[vdW-DF-C09] LiAu3Y4 (No. 123), -1.2% biaxial strain in the (001) plane: volume = 22.1 A^3/atom
[LDA] CdAg2GeS2TeSe (No. 1): volume = 24.3 A^3/atom
[SevenNet-l3i5 (machine-learned potential)] In2Si (I4/mcm) (remark: doubtful: it relaxed to a cell whose proportions differ from the given one's by over 8%): volume = 23.9 A^3/atom
[PBEsol] AlOs3 (No. 225): volume = 14.0 A^3/atom
[HSE06] Ta2WZn (P4/mmm): volume = 16.5 A^3/atom
[r2SCAN+rVV10] NiRuNbW (No. 2): volume = 14.2 A^3/atom
[SCAN+rVV10] SrMg2SnSi (I4mm): volume = 24.9 A^3/atom
[optB88-vdW] MnPt (No. 123), +2.25% biaxial strain in the (110) plane: volume = 14.9 A^3/atom; vs measured: unstrained MnPt (P4/mmm): volume 14.66 Å³/atom (diffraction)
[r2SCAN+D3(BJ)] BiYO2I2 (No. 99), +2% biaxial strain in the (001) plane: volume = 24.6 A^3/atom
[r2SCAN] HgZn6Se3Te4 (No. 160): volume = 26.9 A^3/atom
[r2SCAN] AlTiC (No. 129): volume = 12.2 A^3/atom
[r2SCAN] ZnPbSe2 (No. 8): volume = 28.9 A^3/atom
[HSE06] IrPdCuAl (F-43m), -1% uniaxial strain along [110]: volume = 13.3 A^3/atom
[PET-MAD-S 1.6 (machine-learned potential)] Mo5Ta2 (No. 139): volume = 16.4 A^3/atom
[PBEsol] FeLiF4 (No. 65), +1.6% uniaxial strain along [100]: volume = 11.0 A^3/atom
[vdW-DF-cx] MgZrZn2 (Fm-3m): volume = 17.3 A^3/atom
[LDA] InPS4 (No. 82), +0.5% uniaxial strain along [001]: volume = 22.5 A^3/atom; vs measured: unstrained InPS4 (I-4): volume 23.87 Å³/atom (diffraction)
[LDA] LiCu2Ge (Fm-3m): volume = 11.7 A^3/atom; vs measured: volume 12.78 Å³/atom (diffraction)
[LDA] BP (boron phosphide) (No. 194): volume = 10.0 A^3/atom; vs measured: BP (F-43m): volume 11.77 Å³/atom (diffraction)
[PBEsol] InNbO3 (P4mm) (remark: doubtful: it relaxed to a cell whose proportions differ from the given one's by over 8%): volume = 15.0 A^3/atom
[PET-OMAD-S (machine-learned potential)] Ga2AsSb (P3m1): volume = 25.6 A^3/atom
[HSE06] PdRuAl2 (No. 225): volume = 13.4 A^3/atom
[r2SCAN+D3(BJ)] K2NaVO8 (I-42m): volume = 12.9 A^3/atom
[r2SCAN+SOC] AlZnLa (No. 44): volume = 23.0 A^3/atom